Computed values

r2SCAN+rVV10 predicts that hexafluorobutadiene adsorbed on Si0.5Ge0.5(100)-(2×1), with one H on each dimer atom (intact molecule, surface coverage 0.82 nm^-2) (remark: not checked against measurements; one random arrangement of the alloy; at best metastable, as a reacted form is lower in r2SCAN+rVV10) has an adsorbate binding energy E$_{b}$ (more negative = stronger binding) of -0.34 eV.
rev-vdW-DF2 gives the loss of one H atom from adsorbed AlH$_{3}$ to the Al/Ir-terminated IrAl(110) surface, leaving AlH$_{2}$* and H* a d$_{TS}$(Al-H), breaking bond of 2.79 Å, an absolute value of the transition-state imaginary frequency, frozen slab of 408 cm^-1, a net Bader charge of the adsorbate at the transition state of 0.93 e and a ZPE correction to the forward barrier of -0.06 eV.
In the lab, Al (Fm-3m) shows a volume of 16.60 Å³/atom (diffraction). rev-vdW-DF2 predicts that aluminum (Fm-3m) has a mean atomic volume of 17 Å³/atom.
LAK on r2SCAN geometries gives an O atom (bonded to 1 In, 1 Ga and 1 Zn at 1.83 to 2.21 Å) in amorphous indium gallium zinc oxide with an atomic ratio of In:Ga:Zn = 2:2:1 (undefected host, quenched structure no. 3) (remark: such values missed their lab check; a learned potential made the glass) an electric quadrupole coupling constant C_Q of the O-17 nucleus of 5.43 MHz.